At the B1WC level, MgZnO2 (Pmmn) (+0.75% biaxial strain in the (100) plane) shows a theoretical band gap of 3.85 eV. Measurements on Mg0.5Zn0.5O (alloy) find a band gap of 4.5 eV (film, metastable solid solution).

At the M08-SO level, Sr2Bi2O7 (Imma) (-1% biaxial strain in the (010) plane) shows a theoretical band gap of 4.10 eV.

At the HSE12 level, SrZn2Ge2 (P-3m1) (on the lattice of SrSn2Ge2) shows a theoretical band gap of 0.00 eV. Measurements on unstrained SrZn2Ge2 (I4/mmm) find a band gap of 0 eV (metallic, no gap).

At the RS-DDH level, Sr4SnPbO8 (C2/m) (on the lattice of Sr4TiSnO8) shows a theoretical band gap of 4.84 eV.

According to HISS, ordered In0.8Ga0.2P0.2As0.8 (R3m) (+3% biaxial strain in the (0001) plane) has a theoretical band gap of 0.64 eV.

According to HISS, W2PtNi (Pmm2) has a theoretical band gap of 0.00 eV.

At the HISS level, Ga2Al4P3Sb3 (P3m1) (on the lattice of Ga2Al4P3As3) shows a theoretical band gap of 0.66 eV.

According to HISS+SOC, ordered AlP0.25As0.5Sb0.25 (I-42m) has a theoretical band gap of 1.99 eV.

According to DD-r2SCANH, InGa2Al3As6 (P3m1) (+4.5% biaxial strain in the (0001) plane, other dimensions held) has a theoretical band gap of 1.01 eV.

At the HSE06 level, ZnBiAsSe (R3m) (on the lattice of ZnInAsSe) shows a theoretical band gap of 0.40 eV.

At the HSE06 level, CuHg2InSe4 (Cm) shows a theoretical band gap of 0.30 eV.

At the HSE03 level, LuTeCl (P4/nmm) shows a theoretical band gap of 1.07 eV.